PBE gives KLaTi2O6 (space group P4/mmm) a volume of 12.2 Å³ per atom.
HSE06@PBE gives Ga₂InYO₆ (space group P-3m1, no. 164) a calculated band gap of 3.48 eV.
PET-MAD-S 1.6 (machine-learned potential) predicts that WHfLi₂Se₆ (space group R3, no. 146) has a lowest optical phonon at the zone centre (negative if imaginary) of 43.33 cm⁻¹.
LDA gives PdPt₃GeSi₃ (space group Pm, no. 6) (+2% uniaxial strain along [100]) a volume of 15.0 Å³ per atom.
PET-OMat-S (machine-learned potential) predicts that NiRuHf₂Si₂ (space group R-3m, no. 166) has a bulk modulus of 135 GPa.
rev-vdW-DF2 predicts that PbCdTe2 (space group P-6m2) (at 4.5 GPa) has a density of states within about 0.2 eV of the Fermi level of 0.452 states/eV per atom.
HSE06+D3(BJ) gives Zn₂CdMgS₄ (space group P3m1, no. 156) a calculated band gap of 2.80 eV.
PBEsol+D3 predicts that In2GaP3 (space group Imm2) has a volume of 23.2 Å³ per atom.
PBE gives Ca2PbF6 (space group P-3m1) (+1% biaxial strain in the (11-20) plane) a calculated smallest direct gap of 5.016 eV.
PBE predicts that fluorite MgF₂ has a volume of 10.3 Å³ per atom. As measured, MgF2 (P42/mnm) has a volume of 10.73 Å³/atom (diffraction).
LDA gives WSeTe (space group P3m1, no. 156) a calculated band gap of 0.35 eV.
PBE gives GaAuSeTe (space group P3m1, no. 156) a density of states within about 0.2 eV of the Fermi level of 0.204 states/eV per atom and a mean Fermi velocity of 2.915 10⁵ m/s.
PBEsol predicts that ordered Mg₀.₆Cd₀.₄O (space group Immm, no. 71) (+3% biaxial strain in the (001) plane) has a lattice constant a of 3.181 Å, a lattice constant b of 4.570 Å, a lattice constant c of 15.54 Å, a density of 5.554 g/cm³, a mean distance to the nearest neighbour of 2.170 Å and a shortest distance from Cd to its first shell of neighbours of 2.291 Å.
PET-OMat-S (machine-learned potential) predicts that ordered NbS₁.₅Se₀.₅ (space group P-6m2, no. 187) (P3m1 order with 15% unlike pairs) (remark: doubtful: it includes the strain energy of another functional's geometry) has a formation energy of -0.95 eV per atom.
PBEsol gives RhBaSrO₄ (space group I4mm, no. 107) (+1.2% biaxial strain in the (001) plane) (remark: doubtful) a net magnetic moment of 0.11 μB per atom.
LAK predicts that Bi₂GaTl (space group P4/mmm, no. 123) (-0.8% uniaxial strain along [100]) has a volume of 33.2 Å³ per atom.
PET-OMAD-S (machine-learned potential) gives ordered AlAs₀.₂₅P₀.₇₅ (space group P-43m, no. 215) a bulk modulus of 79 GPa.
LDA gives CoPd3GeSi3 (space group Pm) (-1% biaxial strain in the (001) plane) a volume of 13.7 Å³ per atom.
PBE predicts that 10H-ZnS (space group P6₃mc, no. 186) (+2.4% uniaxial strain along [0001], other dimensions held) has a mean distance to the nearest neighbour of 2.371 Å, a shortest distance from Zn to its first shell of neighbours of 2.371 Å and a longest distance from Zn to its first shell of neighbours of 2.396 Å.
PBEsol predicts that MgHg2O3 (space group Cmc21) has a formation energy of -1.06 eV per atom.
PBE predicts that InBeAs (space group P63/mmc) (on the lattice of LiBeAs) has a mean distance to the nearest neighbour of 2.418 Å and a mean distance from the In site to its 12 nearest neighbours of 2.893 Å.
PBEsol predicts that Pt2Si (space group P63/mmc) has a formation energy of -0.48 eV per atom. When Pt2Si (I4/mmm) is measured, the formation enthalpy is -213 kJ/mol (298 K).
optB88-vdW gives PbGe₄Se₃Te₂ (space group R3m, no. 160) a hole mass (harmonic mean over directions) of 0.342 m_e.
PET-OMat-S (machine-learned potential) predicts that AlInTi₄C₂ (space group P-6m2, no. 187) has a lowest optical phonon at the zone centre (negative if imaginary) of 75.32 cm⁻¹.